Calculations on Mo<sub>2</sub>FeB<sub>2</sub> (molybdenum iron boride) (space group P4/mbm, No. 127) with DFT-PBE yield a volumetric mass density of 8.51 g cm⁻³, a ΔE vs. competing phases of 12 meV per atom, a crystal binding energy relative to isolated atoms of 6.46 eV atom⁻¹ and a DOS(E<sub>F</sub>) of 0.54 per eV per atom. As measured, Mo2FeB2 (P4/mbm) has a density of 8.441 g/cm³.
With DFT-r2SCAN, we obtain for K2Sr(SO4)2 (space group R-3m) a volumetric mass density of 3.32 g cm⁻³, a ΔE vs. competing phases of -11 meV per atom and a crystal binding energy relative to isolated atoms of 4.70 eV atom⁻¹. Measurements on it find a density of 3.32 g/cm³ (kalistrontite, X-ray density from cell).
Calculations on V<sub>2</sub>H (divanadium hydride) (space group P-3m1, No. 164) with DFT-r2SCAN yield an E<sub>form</sub> of -0.01 eV atom⁻¹.
Calculations on MgAu<sub>2</sub>O<sub>4</sub> (space group I4<sub>1</sub>, No. 80) (spin-restricted) with DFT-r2SCAN yield a V/N of 11.9 Å³ per atom.
Calculations on LuAuAl (space group P-6m2) (no spin) with DFT-r2SCAN yield a volumetric mass density of 11.04 g cm⁻³, a crystal binding energy relative to isolated atoms of 4.58 eV atom⁻¹ and a DOS(E<sub>F</sub>) of 0.32 per eV per atom.
With DFT-r2SCAN, we obtain for ScTiNi<sub>2</sub> (space group Fm-3m, No. 225) a net magnetic moment μ of 0.00 μ_B/atom.
Calculations on CsAlTiO<sub>4</sub> (space group F-43m, No. 216) (temperature: 1200) with PET-MAD yield a linear thermal expansivity α averaged over 300–1200 K in MD with a foundation potential of 1.5 ppm/°C and a thermal expansion anisotropy (max − min over the cell axes) from 300 K to 1200 K in MD with a universal interatomic potential of 0.0 ppm/°C.
Calculations on LaOS (space group Cmce, No. 64) with vdW-DF-cx yield a theoretical band-gap energy of 1.43 eV. When it is measured, the band gap is 2.56 eV (powder, diffuse reflectance).
With DFT-r2SCAN, we obtain for EuHfO<sub>2</sub>(PO<sub>4</sub>) (space group Fmm2, No. 42) a V/N of 12.0 Å³ per atom.
Calculations on Rb<sub>4</sub>TiRuO<sub>6</sub> (space group Amm2, No. 38) with r2SCAN+U yield a volumetric mass density of 4.56 g cm⁻³ and a ΔE vs. competing phases of 37 meV per atom.
Calculations on W3Ir (space group Pm-3n) with DFT-PBE yield an E<sub>form</sub> of -0.02 eV atom⁻¹.
With DFT-PBE, we obtain for VMo<sub>2</sub>C<sub>3</sub> (space group P6<sub>3</sub>/mmc, No. 194) a volumetric mass density of 7.81 g cm⁻³, a crystal binding energy relative to isolated atoms of 7.15 eV atom⁻¹ and a DOS(E<sub>F</sub>) of 0.46 per eV per atom.